DFT results

MS-PBEl run on orthorhombic aluminium tetraoxycarbide (Al4CO4) (Cmc2_1), +0.5% biaxial strain in the (001) plane finished: energy relative to the unstrained cell = 0.420 meV/atom, mean in-plane stress, positive in tension = 1.236 GPa
HSE06 run on tetragonal Ba3O4Pt (I4/mmm) finished: volume = 18 Å³ per atom
MACE-MPA-0+D3(BJ) (machine-learned potential) run on Cs2SrMg2S4 (C2/m), -1.6% biaxial strain in the (001) plane finished: energy relative to the unstrained cell = 2.890 meV/atom, mean in-plane stress, positive in tension = -1.018 GPa
rVV10 run on trigonal zinc diphosphide (ZnP2) (P-3m1) finished: volume = 17 Å³ per atom; vs experimental value: ZnP2 (P43212): volume = 19.82 Å³/atom (diffraction)
r²SCAN run on cubic Gd3OSc (Pm-3m) (remark: not the ground state) finished: magnetic moment = 4.9 μB per atom
r²SCAN run on In3SbS3 (Cm) finished: lowest optical phonon at the zone centre (negative if imaginary) = 24.89 cm⁻¹
HSE06 run on rhombohedral BaCuGaPd (R3m) finished: lowest optical phonon at the zone centre (negative if imaginary) = 43.48 cm⁻¹
PET-OMat-S (machine-learned potential) run on tetragonal Ag5CdSr (I-4m2) finished: elastic constant C44 = 12.79 GPa, Poisson's ratio (Hill average) = 0.363, longitudinal speed of sound in a polycrystal = 3.197 km/s, transverse speed of sound in a polycrystal = 1.483 km/s, elastic Debye temperature = 178.6 K
PBEsol run on K2NaH2F (Cm) finished: volume = 18 Å³ per atom
SCAN+rVV10 run on trigonal As2MoV (P-3m1) finished: volume = 15 Å³ per atom
PBEsol run on Ga3AlPSb3 (Cm), +2% biaxial strain in the (010) plane, other dimensions held (remark: without LO-TO splitting) finished: highest zone-center phonon = 360 cm⁻¹
PBEsol run on Au5InAl4 (P4/mmm) (remark: without LO-TO splitting) finished: highest zone-center phonon = 278 cm⁻¹